cubic Hf₃SnO₈ [Pm-3m]; PBEsol; theoretical bandgap 0.47 eV
monoclinic PbCdS₂O₆ [Pm], +0.75% (001) biaxial strain; revPBE; harmonic mean of the directional hole effective masses 1.579 mₑ
orthorhombic HfTaCN [Pmm2]; PBEsol; theoretical bandgap 0.00 eV
trigonal CaZnAsI [P3m1]; PBE+D3(BJ); theoretical density 4.071 g/cc; average nearest-neighbor distance 2.693 Å; unit cell dimension a 4.263 Å; unit-cell parameter c 7.964 Å; avg. 1NN shell distance (Ca site) 2.783 Å
MgPb2TeO6 [Fm-3m], +1.5% biaxial strain in the (001) plane, other dimensions held; B3LYP (remark: doubtful: the step to a band edge, which was taken from another method's bands, may not hold here); theoretical bandgap 4.29 eV
Zr4HfO10 [R-3m], +2% biaxial strain in the (0001) plane, other dimensions held; PBEsol; me* 0.87 mₑ
orthorhombic Cd₃SeTe₂ [Imm2], -1.5% (010) biaxial strain; HSE06@PBE; theoretical bandgap 1.18 eV
trigonal InGaAlSb₃ [P3m1], +1.5% (0001) biaxial strain; PET-OMat-S (machine-learned potential); average volume per atom 33.0 Å^3/atom
monoclinic MoCr₃O₈ [P2/m], -1.6% uniaxial deformation along [001]; LAK; net spin moment 0.62 μB per atom
rock-salt ScS [Fm-3m]; WC; electronic density of states near the Fermi level (within about 0.2 eV) 0.508 states/eV per atom; ⟨vF⟩ 7.516 10⁵ m/s; VRH shear modulus G 59.82 GPa; Hill Young's modulus EH 152.0 GPa; C11 270.6 GPa; C12 30.19 GPa
rock-salt CdS [Fm-3m]; r2SCAN; average volume per atom 20.3 Å^3/atom [experimental value: CdS (F-43m): volume = 24.81 Å³/atom (diffraction)]
SnSi4Ge5 [R3m]; GFN1-xTB (tight binding); softest optical mode frequency at q = 0 (negative if unstable) 32.37 cm-1
InGaPSb [Pmm2]; PBEsol; formation energy from the elements -0.12 eV atom⁻¹
tetragonal KCdSb [P4/nmm], under uniaxial strain of +1.5% in the [110] direction, other dimensions fixed; PBEsol; energy relative to the unstrained structure 0.935 meV per atom; stress along the uniaxial loading direction (positive for tension) 0.637 GPa
monoclinic AlGa₃As₄ [Cm]; GFN1-xTB (tight binding); average volume per atom 23.4 Å^3/atom
TaAs [P-6m2], +3% biaxial strain in the (0001) plane, other dimensions held; optB88-vdW; softest optical mode frequency at q = 0 (negative if unstable) 206.8 cm-1